{"formula": "ordered Hg0.5Zn0.5S", "sg": "P3m1", "case": "(11-20)-plane biaxial strain: +2%", "xc": "DFT-PBEsol", "unit cell dimension a [angstrom]": 3.988, "lattice constant c [angstrom]": 6.710, "ρ_calc [g/cm3]": 6.055, "mean nearest-neighbour distance [angstrom]": 2.395, "min. Zn–1NN distance [angstrom]": 2.332, "longest Zn bond length in the first coordination shell [angstrom]": 2.414}
{"formula": "intermetallic Ca3Mn2Ga2", "sg": "Pbcm", "xc": "DFT-PBE", "unit cell dimension a [angstrom]": 6.022, "unit cell dimension b [angstrom]": 8.120, "lattice constant c [angstrom]": 13.63}
{"formula": "SrTiN2", "sg": "P4/nmm", "experimental value": "a = 3.88, c = 7.699 Å (powder X-ray diffraction)", "xc": "DFT-PBE", "unit cell dimension a [angstrom]": 3.898, "lattice constant c [angstrom]": 7.758, "ρ_calc [g/cm3]": 4.606, "mean nearest-neighbour distance [angstrom]": 2.090}
{"formula": "CuPt-ordered InGaP2", "sg": "R3m", "xc": "DFT-PBE", "unit cell dimension a [angstrom]": 4.057, "lattice constant c [angstrom]": 19.95, "ρ_calc [g/cm3]": 4.318, "mean nearest-neighbour distance [angstrom]": 2.436}
{"formula": "SnGeSi10", "sg": "Cm", "xc": "DFT-PBE", "unit cell dimension a [angstrom]": 20.53, "unit cell dimension b [angstrom]": 3.946, "lattice constant c [angstrom]": 6.845, "ρ_calc [g/cm3]": 2.998, "mean nearest-neighbour distance [angstrom]": 2.380, "angle β between the conventional lattice vectors a and c [deg]": 109.4}
{"formula": "A15 Zr3Au", "sg": "Pm-3n", "experimental value": "a = 5.482 Å (A15)", "xc": "DFT-PBEsol", "unit cell dimension a [angstrom]": 5.450, "ρ_calc [g/cm3]": 9.655, "mean nearest-neighbour distance [angstrom]": 2.805}
{"formula": "TiSiN2O", "sg": "Cc", "case": "(010)-plane biaxial strain: +1.2%", "xc": "DFT-r2SCAN", "unit cell dimension a [angstrom]": 9.660, "unit cell dimension b [angstrom]": 5.725, "lattice constant c [angstrom]": 5.145, "ρ_calc [g/cm3]": 2.800, "mean nearest-neighbour distance [angstrom]": 1.712, "min. Ti–1NN distance [angstrom]": 1.828}
{"formula": "CsRb5Au2Ge8 (cesium rubidium gold germanide)", "sg": "Pmm2", "xc": "DFT-PBEsol", "unit cell dimension a [angstrom]": 6.948, "unit cell dimension b [angstrom]": 12.31, "lattice constant c [angstrom]": 6.102, "ρ_calc [g/cm3]": 4.883, "mean nearest-neighbour distance [angstrom]": 2.892, "min. Cs–1NN distance [angstrom]": 3.563}